MACE-MPA-0 (machine-learned potential) predicts that tetragonal LaNiO2 (space group P4/mmm) (uniaxially strained by +2.4% along [001]) has an atomic volume of 13.6 Å3/atom.

r²SCAN predicts that orthorhombic Ba2SrY3Ag3In3 (space group Imm2) has an atomic volume of 29.7 Å3/atom.

r²SCAN predicts that trigonal Ti6Y2N (space group P-3m1) has an atomic volume of 18.9 Å3/atom.

r²SCAN gives orthorhombic NbWRuCo5 (space group Pmm2) an atomic volume of 12.0 Å3/atom.

HSE predicts that orthorhombic AlGaSSe2 (space group Pmm2) has an atomic volume of 27.6 Å3/atom.

r²SCAN gives anticotunnite Mg2Si (uniaxially strained by -0.8% along [001]) an atomic volume of 19.4 Å3/atom. Experiment gives unstrained Mg2Si (Fm-3m) a volume of 21.34 Å³/atom (diffraction).

GGA-PBEsol gives VNiSi (space group Pnma) (-3% biaxial strain in the (010) plane) an atomic volume of 11.6 Å3/atom.

GFN1-xTB (tight binding) gives Sn5Ge10Si (space group P3m1) an atomic volume of 26.7 Å3/atom.

GGA-PBEsol predicts that orthorhombic MgCu2TiTe4 (space group Amm2) has an atomic volume of 28.0 Å3/atom.

GGA-PBEsol predicts that foordite (Nb2SnO6) has an atomic volume of 12.9 Å3/atom. In experiments on Nb2SnO6 (C2/c), the volume is 12.87 Å³/atom (diffraction).

GGA-PBEsol predicts that LiZrNO (space group Pmmn) has an atomic volume of 10.8 Å3/atom.

GGA-PBEsol gives Mg2WN3 (space group C2/c) an atomic volume of 11.8 Å3/atom.